First-principles data

tetragonal Fe4CoPt5 (space group P4/mmm), -2.25% axial strain in the [100] direction by BLYP → net spin moment 1.47 μB/atom
tetragonal SnPbSi6 (space group P-42m), cell parameters taken from SnGeSi6 by GFN1-xTB (tight binding) (remark: without LO-TO splitting) → maximum zone-center phonon frequency (no LO-TO splitting) 504 cm⁻¹
PtS2, two-dimensional crystal, cell parameters taken from PtSe2 by DFT-PBEsol → CBM depth below vacuum 4.83 eV
tetragonal W2NiCuAl4 (space group P4/mmm), (001) plane strained biaxially by +0.8% by PET-OMat-S (machine-learned potential) → strain-induced change in total energy 1.730 meV atom⁻¹, average in-plane stress (σxx + σyy)/2 (tensile > 0) 2.324 GPa
alpha-PbO2-type GeO2 (space group Pbcn) by HSEsol → calculated lowest direct bandgap 3.755 eV; vs lab value: GeO2 (rutile, P42/mnm): band gap 4.6 eV (single crystal, spectroscopic ellipsometry)
cubic Sr2CrAsO6 (space group Fm-3m) by PBE+U → net spin moment 0.00 μB/atom
trigonal HgZnS2 (space group P3m1) by DFT (LDA) → cell volume per atom 21.5 Å³ per atom
TiSiO4 (space group Cmmm) by AM05 → calculated lowest direct bandgap 1.108 eV
SbGaSe2Te, two-dimensional crystal by WC (remark: doubtful) → ionization potential 4.41 eV
rhombohedral Cd3Zn2S3Se2 (space group R3m), -1.5% axial strain in the [1-100] direction by DFT-PBEsol → cell volume per atom 23.7 Å³ per atom
InGaP2 (space group P3m1), +1.8% shear strain between [1-100] and [11-20] by PBE0@PBE → calculated lowest direct bandgap 2.074 eV; vs lab value: unstrained Ga0.5In0.5P (alloy, F-43m): band gap 1.9 eV (298 K, direct, random alloy (disordered Ga/In))
monoclinic H2InTiO4 (space group Pm) by MACE-MPA-0 (machine-learned potential) → bulk elastic modulus 112 GPa
Janus SnSSe (space group P3m1) by optB88-vdW → cell volume per atom 25.4 Å³ per atom
monoclinic W2Mo2Se3Te5 (space group Pm) by PBE+D3(BJ) → minimum first-shell distance around Mo 2.519 angstrom, longest Mo bond length in the first coordination shell 2.834 angstrom
tetragonal CuBeCl4 (space group P-4m2) by PBE+D3 (remark: doubtful: the run may have ended in a false, metastable or unconverged electronic or spin state) → highest spin magnetic moment among all atomic sites 0.001 μ_B
tetragonal LiAu3 (space group I4/mmm), (001) plane strained biaxially by +2.25% by WC → density of electronic states g(E) within roughly 0.2 eV on either side of the Fermi level 0.260 states/eV per atom, average Fermi velocity 10.52 10⁵ m/s, strain-induced change in total energy 5.676 meV atom⁻¹, average in-plane stress (σxx + σyy)/2 (tensile > 0) 2.401 GPa